PbZn₁₁S₁₂ in C2, no. 5; r2SCAN+rVV10; elongation of the equilibrium crystal habit 1.02
Ba₆V₁₂O₃₅(O₂) in P1, no. 1; r²SCAN; modulus of rigidity (G) 25 GPa; Young's modulus 64 GPa
CuMg₃₀MnO₃₂ in P4/mmm, no. 123; r2SCAN+U; density ρ 3.77 g/cc; decomposition energy (negative if stable) 17 meV per atom
YGeTe in P4/nmm, no. 129; optB86b-vdW; cell volume per atom 25 Å3/atom
BaSr₂Nb₆F₂₀ in C2/c, no. 15; r²SCAN; net magnetization 0.0 μB per atom
tetragonal perovskite lead titanium oxide; the RPA on the volume (on r2SCAN's orbitals); RPA atomic volume 12.91 Å3/atom [observed: volume = 12.68 Å³/atom (298 K, diffraction)]
Cd₃Sn₂TeI₄Br₄ in P3̄m1, no. 164, interstitial hydrogen atom (Hᵢ); a hydrogen-like model (on r2SCAN+rVV10's band mass) (remark: a hydrogen-like estimate); acceptor ionization energy 0.05 eV; min(E_T − E_V, E_C − E_T) for the deepest defect level 0.05 eV
TlIn18Sb5S36 in Pm; HSEsol; calculated E_gap with SO coupling 1.92 eV; density ρ 4.86 g/cc; decomposition energy (negative if stable) 48 meV per atom
ordered Hg₀.₂₅Zn₀.₇₅Te₀.₂₅Se₀.₇₅ in R3m, no. 160; HSE06 with spin-orbit coupling; difference between the direct and fundamental band gaps (HSE06+SOC) 0.00 eV; HSE06 energy gap without minus with spin-orbit interaction 0.16 eV
LiAg3W2O8 in Pnnm; r2SCAN+U; net magnetization 0.0 μB per atom
vanadium dioxide(M1) in P2₁/c, no. 14; r²SCAN; density ρ 4.72 g/cc; decomposition energy (negative if stable) 15 meV per atom; cohesion energy 6.07 eV atom⁻¹; density of states at the Fermi energy 0.42 per eV per atom [observed: density = 4.65 g/cm³ (specific gravity), cohesive energy = 5.9241 eV per atom (monoclinic, 0 K)]
VRu₆Ir₂ in Cmcm, no. 63; r²SCAN; net magnetization 0.0 μB per atom
CaMg7Ni2O10 in C2/m; r²SCAN; K_0 166 GPa
CsLaOs₄Si₄ in P4/mmm, no. 123, (001) face; GGA-PBEsol; E_surf 0.3 J/m2
CaTiGe in P4/nmm, no. 129; r²SCAN; net magnetization 0.5 μB per atom
HfTi₂O₆ in C2/m, no. 12; r²SCAN; net magnetization 0.0 μB per atom